DFT results

Q: What does DFT-PBE give for PtRh₃CuAl₃ (space group P4mm, no. 99)?
A: The density of states within about 0.2 eV of the Fermi energy is 0.238 states/eV per atom.

Task: estimate the DFT-PBEsol result for Ag₆GaSn (space group Pmm2, no. 25) ((001)-plane biaxial strain: +3%, cell clamped out of plane).
Answer: density of states within about 0.2 eV of the Fermi energy 0.283 states/eV per atom and average in-plane normal stress (+ tensile, − compressive) 5.692 GPa

Q: What does DFT-PBEsol give for rock-salt ScSb (space group Fm-3m)?
A: The density of states within about 0.2 eV of the Fermi energy is 0.186 states/eV per atom and the average Fermi velocity is 6.526 10⁵ m/s.

Q: What does DFT-PBEsol give for TiWO₅ (space group Amm2, no. 38) (uniaxial [001] strain of +1.5%)?
A: The density of states within about 0.2 eV of the Fermi energy is 0.088 states/eV per atom.

Q: What does rev-vdW-DF2 give for B2 AlRu?
A: The density of states within about 0.2 eV of the Fermi energy is 0.808 states/eV per atom, the average Fermi velocity is 5.475 10⁵ m/s, the G_Hill is 110.2 GPa, the isotropic Young's modulus in the Voigt–Reuss–Hill (VRH) scheme is 281.5 GPa, the elastic modulus C11 is 328.1 GPa and the elastic modulus C12 is 152.5 GPa.
When it is measured, the shear modulus is 106 GPa (polycrystal, experimental column of Table 8) and the Young's modulus is 271 GPa (polycrystal, experimental column of Table 8).

Task: estimate the DFT (LDA) result for Ta₂VC₃ (space group Immm, no. 71) ((001)-plane biaxial strain: +2.4%, cell clamped out of plane).
Answer: density of states within about 0.2 eV of the Fermi energy 0.480 states/eV per atom

Q: What does DFT-PBEsol give for HfMoS₄ (space group P6̄m2, no. 187) (remark: doubtful)?
A: The density of states within about 0.2 eV of the Fermi energy is 0.143 states/eV per atom.

Task: estimate the DFT (LDA) result for ZnAg₃ (space group Cmmm, no. 65).
Answer: density of states within about 0.2 eV of the Fermi energy 0.234 states/eV per atom, average Fermi velocity 11.29 10⁵ m/s, G_Hill 34.74 GPa, isotropic Young's modulus in the Voigt–Reuss–Hill (VRH) scheme 95.97 GPa, Poisson's ratio (Voigt–Reuss–Hill average) 0.381 and polycrystalline longitudinal sound velocity 4.158 km s⁻¹

Task: estimate the DFT-PBEsol result for Sn₂Si₂CGe₃ (space group Pm, no. 6).
Answer: density of states within about 0.2 eV of the Fermi energy 0.059 states/eV per atom

Q: What does AM05 give for Ca₃In₂ (space group P4/mbm, no. 127) (remark: doubtful)?
A: The density of states within about 0.2 eV of the Fermi energy is 0.655 states/eV per atom.

Task: estimate the SCAN result for LaHfPt2 (space group Amm2).
Answer: density of states within about 0.2 eV of the Fermi energy 0.563 states/eV per atom and average Fermi velocity 4.790 10⁵ m/s

Q: What does DFT-r2SCAN give for a freestanding sheet of VSe₂ (vanadium diselenide) (+1.5% in-plane biaxial strain) (remark: not the ground state; doubtful)?
A: The density of states within about 0.2 eV of the Fermi energy is 0.457 states/eV per atom, the strain energy Es is 4.136 meV/atom and the average in-plane stress (tensile positive) is 1.308 N/m.

Q: What does DFT-PBEsol give for Pt4GeSi3 (space group Pm)?
A: The density of states within about 0.2 eV of the Fermi energy is 0.234 states/eV per atom.

Task: estimate the DFT-PBE result for W₂ZrSi₂ (space group I4/mmm, no. 139) (at the lattice parameters of Co₂ZrSi₂).
Answer: density of states within about 0.2 eV of the Fermi energy 0.737 states/eV per atom

Q: What does DFT-PBE give for HfTiN (space group Pmn2₁, no. 31) ((010)-plane biaxial strain: +2.4%, cell clamped out of plane)?
A: The density of states within about 0.2 eV of the Fermi energy is 0.484 states/eV per atom.

Task: estimate the LAK result for TaNbN₂ (space group P6̄m2, no. 187) (biaxially strained by -1% in the (0001) plane).
Answer: density of states within about 0.2 eV of the Fermi energy 0.149 states/eV per atom